DFT results

We ran r²SCAN+D3(BJ) on a two-dimensional crystal of ordered In0.5Ga0.5Se (space group P3m1) (thickness 1 layer) (remark: doubtful) and found that its conduction band minimum below the vacuum level is 4.28 eV.
When the (110) surface of MgO (space group Fm-3m) (19.3 Å film) is calculated with PBEsol, the conduction band minimum below the vacuum level is 2.47 eV. In the lab, MgO (Fm-3m) shows an electron affinity of 0.85 eV.
We ran rSCAN on cotunnite-type BaI2(001) (film thickness 5.4 Å) and found that its conduction band minimum below the vacuum level is 2.48 eV.
When Ti2N2O(010) (space group Cmc21) (film thickness 6.1 Å) is calculated with PW91, the conduction band minimum below the vacuum level is 2.40 eV.
We ran PBE0@PBE on YTeF(100) (space group P4/nmm) (film thickness 6.1 Å) and found that its conduction band minimum below the vacuum level is 2.06 eV.
When a two-dimensional crystal of Janus SnSSe (N = 3 layers) is calculated with HSE06@PBE (remark: doubtful), the conduction band minimum below the vacuum level is 4.85 eV.
We ran HSE06@PBE on a two-dimensional crystal of PbC2O4 (space group P-1) (N = 2 layers) and found that its conduction band minimum below the vacuum level is 2.32 eV.
We ran PBE on the (010) surface of SiGe (space group Amm2) (5.9 Å film, hydrogen-capped) and found that its conduction band minimum below the vacuum level is 3.29 eV.
When the (001) surface of Rb5H4Cl (space group I4/mmm) (9.3 Å film) is calculated with r2SCAN, the conduction band minimum below the vacuum level is 0.57 eV.
When the (100) surface of SiGeO4 (space group P21) (13.0 Å film) is calculated with HSE06@PBE, the conduction band minimum below the vacuum level is 4.85 eV.
When a two-dimensional crystal of BiScSTe2 is calculated with HSE03 (remark: doubtful), the conduction band minimum below the vacuum level is 4.95 eV.
When a two-dimensional crystal of GeSb2SeTe3 (space group R3m) (N = 2 layers) is calculated with LDA (remark: doubtful: the k-points may have missed a band edge, or a crossing of bands), the conduction band minimum below the vacuum level is 3.82 eV.
We ran r2SCAN on sphalerite ZnSe(110) (film thickness 11.9 Å) and found that its conduction band minimum below the vacuum level is 3.70 eV. In the lab, it shows an electron affinity of 4.12 eV ((110) face, photoemission ionisation energy minus band gap).
When NaZnP(100) (space group P4/nmm) (film thickness 12.0 Å) is calculated with PBEsol, the conduction band minimum below the vacuum level is 2.96 eV.
When the (11-20) surface of In2PSb (space group P3m1) (8.7 Å film) is calculated with PBE, the conduction band minimum below the vacuum level is 3.83 eV.
We ran r²SCAN+D3(BJ) on cubic SbNa3(110) (space group Fm-3m) (film thickness 10.7 Å) and found that its conduction band minimum below the vacuum level is 2.68 eV. Measurements on SbNa3 (hexagonal, P63/mmc) find an electron affinity of 2.5 eV (n-type photocathode).
When ordered Sc0.5Al0.5N(110) (space group P4/mmm) (film thickness 4.3 Å) is calculated with SCAN, the conduction band minimum below the vacuum level is 2.22 eV.
We ran LDA on InI(010) (space group Cmcm) (film thickness 12.4 Å) and found that its conduction band minimum below the vacuum level is 3.46 eV.
When ordered Sr0.2Ca0.8S(11-20) (space group R-3m) (film thickness 8.1 Å) is calculated with optB88-vdW, the conduction band minimum below the vacuum level is 2.00 eV.
When a two-dimensional crystal of ordered Sn0.5Ge0.5Se (space group Pmc21) (N = 3 layers) is calculated with PBE (remark: doubtful), the conduction band minimum below the vacuum level is 4.31 eV.
When a sheet of InGaSTe is calculated with LAK (remark: doubtful), the conduction band minimum below the vacuum level is 3.09 eV.
When the (11-20) surface of wurtzite BeSe (space group P63mc) (14.6 Å film) is calculated with rSCAN, the conduction band minimum below the vacuum level is 2.73 eV.
When ordered In0.5Ga0.5S(100) (space group Pmn21) (film thickness 5.7 Å) is calculated with r2SCAN, the conduction band minimum below the vacuum level is 4.15 eV.
We ran PBE0@PBE on a film, in (001) orientation, of YN (approximately 15 Å thick, with La on the outermost Y sites) (remark: doubtful) and found that its conduction band minimum below the vacuum level is 1.20 eV.
We ran PBE0@PBE on the (10-11) surface of BaCd2P2 (space group P-3m1) (3.4 Å film) and found that its conduction band minimum below the vacuum level is 2.15 eV.
When LiSbTe2(100) (space group P-421m) (film thickness 7.3 Å) is calculated with HSE06, the conduction band minimum below the vacuum level is 4.08 eV.
When a film, in (11-20) orientation, of Al4C2Si (~7 Å thick, indexed on the ordered crystal's axes, outermost Si replaced by Sn) is calculated with PBEsol, the conduction band minimum below the vacuum level is 4.08 eV.
When a two-dimensional crystal of In2SSe2 (space group Cm) (N = 2 layers) is calculated with LDA (remark: doubtful), the conduction band minimum below the vacuum level is 5.80 eV.
When YAl2N3(110) (space group Cmc21) (film thickness 5.0 Å) is calculated with PBEsol, the conduction band minimum below the vacuum level is 1.75 eV.
When NaBiSSe(100) (space group Pmn21) (film thickness 4.2 Å) is calculated with PBE, the conduction band minimum below the vacuum level is 3.03 eV.
We ran PBE0@PBE on ordered Al0.75Ga0.25P(010) (space group Cm) (film thickness 9.6 Å) and found that its conduction band minimum below the vacuum level is 3.41 eV.
When HgZnSeTe(11-20) (space group R3m) (film thickness 8.8 Å) is calculated with PBE, the conduction band minimum below the vacuum level is 4.22 eV.